Computed values

Calculations on P substituting for Se (P_Se) (5-fold site) in AgYSrSe3 (Cmcm) (1 in 18) with HSE06 hybrid DFT yield a theoretical largest energy gap near the Fermi level of 1.995 eV and a theoretical HOMO-LUMO gap of 0.000 eV. With DFT-LDA, we obtain for Sc substituting for Al (Sc_Al) (site 2 of 5) in titanium trialuminide (TiAl3) (I4/mmm) (4.17% Sc) a DOS within ~0.4 eV of EF of 0.459 states/eV per atom. Calculations on Ir substituting for In (Ir_In) in β-W-type InNb3 (1 in 8) with r2SCAN meta-GGA yield a DOS within ~0.4 eV of EF of 1.125 states/eV per atom. With r2SCAN+SOC, we obtain for an AlYMgGe2(11-20) slab (P3m1) (4.2 Å film) an ionization potential of 4.3 eV. Calculations on W at a substitutional site (W_Ni) in nickel (Ni) (6.25% W) with HSE06 hybrid DFT yield a DOS within ~0.4 eV of EF of 0.416 states/eV per atom, a spin polarization ratio near the Fermi energy of -10.88 %, a total magnetization of the cell of 10.37 μ_B and a largest local spin magnetic moment μ_spin of 1.143 μ_B. Calculations on SrCaNI (P-6m2) with r2SCANh yield a theoretical largest energy gap near the Fermi level of 3.173 eV and a theoretical HOMO-LUMO gap of 3.173 eV. Calculations on Os substituting for Fe (Os_Fe) in FeCoScSi2 (I-4m2) (1 in 5) with GGA-PBEsol yield a substitution energy E_sub of 0.3 eV. In experiments on undoped Sr3NBi (Pm-3m), the band gap is 0.89 eV (powder, diffuse reflectance). With HSE06 hybrid DFT, we obtain for As substituting for N (As_N) in cubic antiperovskite Sr3NBi (1 in 7) a theoretical largest energy gap near the Fermi level of 0.853 eV and a theoretical HOMO-LUMO gap of 0.853 eV. Calculations on P substituting for S (P_S) (site 4 of 4) in In5RbS8 (C2/m) (1 in 16) with r2SCAN meta-GGA yield a lattice parameter a of 19.28 angstrom, a b-axis length of 3.893 angstrom, a unit-cell parameter c of 9.251 angstrom, an average nearest-neighbor distance at the 3-coordinate dopant site of 2.637 angstrom and a relative change in volume per atom of 0.493 %. Calculations on ordered GaTe0.625Se0.375 (Pm) with HSE06+D3(BJ) yield a theoretical E_gap of 1.2 eV. Calculations on a neutral Co vacancy (V_Co) in Zn3CoTi4 (P4/mmm) (32-atom cell) with GGA-PBEsol yield a DOS within ~0.4 eV of EF of 0.948 states/eV per atom. With EAM (force field), we obtain for a Co3W(100) slab (Pmmn) (4.0 Å film) a surface energy of 1.9 J m-2. Calculations on a neutral Rh-on-Ir antisite (Rh_Ir) in Ga4RhIr2 (I4/mmm) (28-atom cell) with r2SCAN+SOC yield a DOS within ~0.4 eV of EF of 0.403 states/eV per atom. Calculations on a neutral Ir-on-Rh antisite (Ir_Rh) in RhIr2 (P4/mmm) (54-atom cell) with r2SCAN meta-GGA yield an average outward relaxation of the first-neighbor shell around the defect of -0.004 angstrom and a maximum host-atom displacement of 0.006 angstrom. Calculations on indium sulphide (In2S3) (Cc) with r2SCAN meta-GGA yield a median photon energy of the optical transitions of 5.971 eV. With DFT-LDA, we obtain for a 2D sheet of ordered Hf0.25Zr0.75S2 (R-3m) (2 layers) a theoretical Eg^dir of 0.694 eV.